DFT results

Compound, Space group, System, experiment, Functional, Remark, Result
BaVH6 (barium vanadium hydride), R-3, -, -, DFT (r2SCAN), -, density of states within about 0.2 eV of the Fermi energy 0.106 states/eV per atom; spin polarisation of the electronic states near the Fermi level 85.07 %; maximum local spin moment 0.814 μB
CoBi2O6 (cobalt bismuth oxide), P-31m, -, -, WC, -, density of states within about 0.2 eV of the Fermi energy 0.409 states/eV per atom; spin polarisation of the electronic states near the Fermi level -92.55 %; maximum local spin moment 2.606 μB
Hf6RhPb2, P-62m, "+2% uniaxial strain along [0001], other dimensions held", -, r2SCAN-L, -, density of states within about 0.2 eV of the Fermi energy 0.808 states/eV per atom
Ni2AuIn2 intermetallic, P3m1, -, -, r2SCAN-L, -, density of states within about 0.2 eV of the Fermi energy 0.531 states/eV per atom
TiNbNi2Zn2 intermetallic, P-3m1, "+1.5% equibiaxial strain in (0001), other strain components zero", -, DFT (PBEsol), -, density of states within about 0.2 eV of the Fermi energy 0.484 states/eV per atom; strain energy per atom 6.496 meV per atom; mean biaxial stress (tension positive) 5.996 GPa
Ag3In2 intermetallic, Fddd, -, -, MS2, -, density of states within about 0.2 eV of the Fermi energy 0.295 states/eV per atom
Ga3AsBi2, P4/mmm, on the lattice of Ga3PBi2, -, SCAN, -, density of states within about 0.2 eV of the Fermi energy 0.445 states/eV per atom
VNbMoRu3, P4mm, -, -, MN15-L, -, density of states within about 0.2 eV of the Fermi energy 0.911 states/eV per atom
V2CoGa, Immm, -, -, optB86b-vdW, -, density of states within about 0.2 eV of the Fermi energy 0.926 states/eV per atom; Fermi velocity averaged over the Fermi surface 2.489 10⁵ m/s
Ta4V3W intermetallic, P4/mmm, -, -, DFT (r2SCAN), -, density of states within about 0.2 eV of the Fermi energy 1.410 states/eV per atom
UGa2 intermetallic, P6/mmm, -, "ordered moment = 3 μB (for U, neutron diffraction)", DFT (PBEsol), doubtful: the cell's symmetry or starting geometry may have kept it from a lower structure, density of states within about 0.2 eV of the Fermi energy 1.404 states/eV per atom; Fermi velocity averaged over the Fermi surface 2.423 10⁵ m/s; spin polarisation of the electronic states near the Fermi level 25.21 %; maximum local spin moment 1.720 μB
VRe intermetallic, P21/m, -, -, DFT (r2SCAN), -, density of states within about 0.2 eV of the Fermi energy 0.528 states/eV per atom; Fermi velocity averaged over the Fermi surface 5.582 10⁵ m/s
Co2B (cobalt boride), I4/mcm, 5 GPa, "Co2B (I4/mcm) at ambient pressure: ordered moment = 0.764 μB (for Co, saturation magnetization)", DFT (r2SCAN), -, density of states within about 0.2 eV of the Fermi energy 0.489 states/eV per atom; spin polarisation of the electronic states near the Fermi level -51.13 %; maximum local spin moment 1.420 μB
ordered YP0.8Sb0.2, R-3m, biaxially strained by -3% in the (10-10) plane, -, v2-sregTM, -, density of states within about 0.2 eV of the Fermi energy 0.156 states/eV per atom
RuCrAs2 (ruthenium chromium arsenide), Pmc21, in the unit cell of RuCrP2, -, DFT (PBEsol), -, density of states within about 0.2 eV of the Fermi energy 0.824 states/eV per atom
PtNi2Pb4, R-3m, on the lattice of PtNi2Sn4, -, DFT (r2SCAN), -, density of states within about 0.2 eV of the Fermi energy 0.382 states/eV per atom
Fe5PtPd4 intermetallic, Cmmm, -, -, DFT (r2SCAN), -, density of states within about 0.2 eV of the Fermi energy 0.562 states/eV per atom; spin polarisation of the electronic states near the Fermi level -55.27 %; maximum local spin moment 3.184 μB
MgNi5 intermetallic, P-62m, -, -, MS-PBEl, -, density of states within about 0.2 eV of the Fermi energy 1.081 states/eV per atom; spin polarisation of the electronic states near the Fermi level -65.92 %; maximum local spin moment 0.561 μB
HfNb2Cu intermetallic, P4/mmm, in the unit cell of HfZr2Cu, -, PBEsol+SOC, -, density of states within about 0.2 eV of the Fermi energy 1.170 states/eV per atom
Pd2Pt6In, Imm2, -, -, TASK, -, density of states within about 0.2 eV of the Fermi energy 0.940 states/eV per atom
CoV intermetallic, Pm-3m, "uniaxial strain ∥ [110]: +1%, transverse dimensions constant", -, PBEsol+SOC, -, density of states within about 0.2 eV of the Fermi energy 1.081 states/eV per atom; maximum local spin moment 1.185 μB; magnitude of the largest atomic orbital magnetic moment 0.038 μB
VNi intermetallic, Pm-3m, -, -, DFT (r2SCAN), -, density of states within about 0.2 eV of the Fermi energy 1.126 states/eV per atom; Fermi velocity averaged over the Fermi surface 3.084 10⁵ m/s; spin polarisation of the electronic states near the Fermi level 9.30 %; maximum local spin moment 1.616 μB
GeSeSn, P4/nmm, -, -, WC, -, density of states within about 0.2 eV of the Fermi energy 0.334 states/eV per atom
Au2Ag6Sb (gold silver antimonide), Immm, -, -, DFT (LDA), doubtful, density of states within about 0.2 eV of the Fermi energy 0.263 states/eV per atom